When CuZnTe₂ (space group Pmc2₁, No. 26) is calculated with PBE, the density of states N(E) averaged over approximately E_F ± 0.2 eV is 0.579 states/eV per atom.
In experiments on unstrained Si3N4 (P63/m), the static permittivity is 7.9 (ceramic, hot-pressed, at 10 GHz). When beta-Si₃N₄ (+2.4% biaxial strain in the (0001) plane, other dimensions held) is calculated with PBEsol, the ε_s is 8.
We ran HSE06@PBE on trigonal K₂GeF₆ (-1% uniaxial strain along [0001]) and found that its theoretical direct band gap is 8.477 eV.
When TiZr₂Al (space group R3̄m, No. 166) (+1.6% uniaxial strain along [11-20]) is calculated with EAM (force field), the E_strain is 0.828 meV/atom and the uniaxial stress (+ tensile, − compressive) is 0.859 GPa.
When Li₂ScSbS₄ (space group C2/m, No. 12) is calculated with HSE06, the theoretical direct band gap is 2.210 eV.
We ran LDA on Cd₂PI (space group R3m, No. 160) (-1.5% biaxial strain in the (0001) plane) and found that its theoretical energy gap is 0.0 eV.
When Cr3Si-type Nb₃Al (+1% uniaxial strain along [110], other dimensions held) is calculated with PBE (remark: doubtful: the cells may differ in a second way, such as a distortion that only some of them made, so their differences needn't come from the stated change), the average nearest-neighbor distance is 2.671 Å, the shortest Nb–neighbor distance in the first coordination shell is 2.596 Å and the first-shell Nb bond distance (max.) is 3.249 Å.
When unstrained BN (F-43m) is measured, the volume is 5.91 Å³/atom (diffraction). We ran PBE on c-BN (+2% biaxial strain in the (001) plane) and found that its volume is 6 Å³/atom.
We ran PBEsol on GaInAsN (space group Pmm2, No. 25) and found that its density of states N(E) averaged over approximately E_F ± 0.2 eV is 0.242 states/eV per atom and its average band velocity magnitude at E_F is 5.523 10⁵ m/s.
When LiNb₂O₅ (space group Cmmm, No. 65) (+1.5% uniaxial strain along [010]) is calculated with r2SCAN, the first-shell Li bond distance (max.) is 2.849 Å and the strain averaged over the two transverse directions is -0.209 %.
We ran PET-OMat-S (machine-learned potential) on K₂Hg₃Ge₂Te₈ (space group C2, No. 5) and found that its G_Hill is 4.71 GPa and its VRH Young's modulus is 12.46 GPa.
We ran r2SCANh on BiAl3O6 (space group R3) and found that its theoretical direct band gap is 3.918 eV.
When Os2B3C (space group Pmn21) is calculated with PBE, the crystallographic density D_x is 12.88 g/cm³, the average nearest-neighbor distance is 1.876 Å, the a-axis length is 2.846 Å, the c lattice constant is 4.618 Å and the mean radius of the first coordination shell around the osmium site is 2.218 Å.
When TiWO₅ (space group Amm2, No. 38) is calculated with PBEsol, the density of states N(E) averaged over approximately E_F ± 0.2 eV is 0.108 states/eV per atom.
We ran r2SCAN on HfReS₂Se₂ (space group P6̄m2, No. 187) (on the lattice of MoReS2Se2) and found that its density of states N(E) averaged over approximately E_F ± 0.2 eV is 0.486 states/eV per atom, its spin polarization near the Fermi level is 29.04 % and its maximum spin magnetic moment on a single atom is 0.621 Bohr magnetons.
When PbTiO₃ (space group R3m, No. 160) (-2% uniaxial strain along [0001]) is calculated with PBEsol, the strain averaged over the two transverse directions is 0.370 %.